Computed values

BeZn5SSe5 (No. 6), under 0.5 GPa
functional: B1WC
calculated band gap: 2.63 eV

CaPdRuGe2 (I-4m2)
functional: r2SCAN meta-GGA
formation energy: -0.67 eV per atom

Zr2Fe2Sn (No. 65)
functional: PBEsol+SOC
net magnetic moment: 0.31 μB per atom

Mo2RhNi (No. 123)
functional: DFT-LDA
density of states within about 0.2 eV of the Fermi level: 0.843 states/eV per atom
mean Fermi velocity: 3.529 10⁵ m/s

Pt3GeSi2 (Cm), on the lattice of Pt3PdSi2
functional: r2SCAN meta-GGA
density of states within about 0.2 eV of the Fermi level: 0.343 states/eV per atom
Drude plasma energy (mean over directions): 6.242 eV
resistivity times mean free path, ρλ (mean over directions): 11.05 10⁻¹⁶ Ω m²

rhombohedral vanadium sesquioxide, uniaxial strain ∥ [0001]: +2.4%
functional: r2SCAN meta-GGA
net magnetic moment: 0.80 μB per atom

HfNbGaC (No. 164)
functional: HSE06 hybrid DFT
density of states within about 0.2 eV of the Fermi level: 0.230 states/eV per atom

HfNb3PdIn (No. 1)
functional: BLYP
remark: doubtful: it includes the strain energy of another functional's geometry
formation energy: -0.12 eV per atom

potassium bifluoride (KHF2) (No. 166)
functional: SevenNet-0 (machine-learned potential)
remark: without LO-TO splitting
highest zone-center phonon frequency: 1538 cm⁻¹
experimental value: KHF2 (I4/mcm): highest zone-centre phonon 1450 cm⁻¹ (infrared absorption between 90 and 293 K)

SnPb3F4Br4 (No. 8), uniaxial strain ∥ [010]: -0.8%
functional: HSE06 hybrid DFT
calculated smallest direct gap: 3.327 eV

CsZnBiF6 (P312)
functional: HSE06 hybrid DFT
elastic constant C33: 24.58 GPa
elastic constant C44: 8.39 GPa
Poisson's ratio (Hill average): 0.364
longitudinal speed of sound in a polycrystal: 2.809 km/s
transverse speed of sound in a polycrystal: 1.297 km/s
elastic Debye temperature: 156.7 K

BeHg2TeSe2 (No. 36)
functional: optPBE-vdW
remark: doubtful: the gap is so narrow that the bands may be inverted
mean electron effective mass: 0.04 electron masses

TaNb5 (No. 65)
functional: DFT-LDA
volume: 17.4 Å³ per atom

MgV2Se4 (No. 12)
functional: rev-vdW-DF2
calculated band gap: 0.00 eV

LiCu2VS3Se (Cm)
functional: MACE-MPA-0 (machine-learned potential)
transverse speed of sound in a polycrystal: 2.072 km/s
elastic Debye temperature: 242.3 K

MgPbSn2Te4 (No. 10)
functional: DFT (PBEsol)
remark: without LO-TO splitting
highest zone-center phonon frequency: 166 cm⁻¹